r²SCAN+U predicts that Bi2MnTiO6 [P1, no. 1] has an elastic shear modulus of 32 GPa and a modulus of elasticity of 83 GPa. r²SCAN+U gives BiFe2SbO6 [R3, no. 146] a largest local moment of 3.92 μB, a magnetisation μ0M of 0.00 T and an energy of the lowest non-ferromagnetic order relative to the ferromagnetic state of -204 meV per magnetic atom. HSE06 predicts that La3Ga5O12 [Pm, no. 6] has a calculated band gap of 4.5 eV. SCAN predicts that Sc2RuAl [P4/mmm, no. 123] has an E_form of -0.7 eV atom⁻¹. r²SCAN predicts that Rh3AlBi2 [P-62m] has a mean atomic volume of 20 Å³ per atom. r²SCAN+rVV10 predicts that In4SeS3 [Pmn21] has a mean atomic volume of 30 Å³ per atom. r²SCAN predicts that a (11-20) slab of ScMnCo4Al2 [R-3m, no. 166] has a surface formation energy of 2.1 J m⁻². HSE06 with spin-orbit coupling where it matters, at 300 K gives CuSi2P3 [P31, no. 144] (carriers: electrons) an electron density-of-states effective mass (HSE06) of 1.56 m0. HSE06 gives TlF [P-3m1, no. 164] a calculated smallest direct gap of 4.17 eV. HSE06 gives BN [Amm2] a calculated smallest direct gap of 2.69 eV. Measurements on BN (hexagonal (layered), P63/mmc) find a smallest direct gap of 6.42 eV (film, 300 K, photocurrent excitation spectroscopy). Boltzmann equation in r²SCAN predicts that NaAgSb2 [Pna21] (temperature: 300) has an orientation-averaged phonon thermal conductivity at 300 K from r²SCAN Boltzmann transport calculations of 0.89 W m-1 K-1, a 300 K lattice thermal conductivity (LTC) in the lowest-κ direction from r2SCAN Boltzmann transport calculations of 0.76 W m-1 K-1, a κL anisotropy (max/min) at 300 K from the r²SCAN phonon BTE of 1.44, a mean relative phonon linewidth at 300 K (BTE, r2SCAN) of 4.86 % and an off-diagonal share of the lattice thermal conductivity at 300 K from r2SCAN Boltzmann transport of 13.24 %. HSE06 predicts that BaCrTeO6 [C2, no. 5] has a HSE06 birefringence at 193 nm of 0.134 and an index of refraction at λ = 193 nm (HSE06) of 2.16. r²SCAN+rVV10, from the Fermi surface gives NaMg2Bi2 [C2/m, no. 12] a ⟨ħω_p⟩ of 4.08 eV. r²SCAN+U predicts that Mg2FeGaAl2O8 [Imm2, no. 44] has a Debye velocity vD of 5.44 km s⁻¹, a fastest elastic wave speed in any crystal direction of 9.39 km s⁻¹, a slowest speed of sound in any crystal direction of 4.03 km s⁻¹, a longitudinal acoustic impedance of the polycrystalline aggregate of 38.3 MRayl and a κ_min (Cahill, 300 K) of 1.58 W m-1 K-1. r²SCAN gives Ag2Br [Cmcm] a spectral width of the transparent region above the lowest plasmon frequency of 0.85 eV, a width of the hyperbolic energy window of 1.12 eV, a C* value in CIELAB colour space of 1, a L* colour parameter of 59, an a* (CIE 1976 L*a*b*) of -1 and a color coordinate b* of 1. r²SCAN gives ScAl6N7 [P63, no. 173] an elastic shear modulus of 111 GPa and a modulus of elasticity of 280 GPa.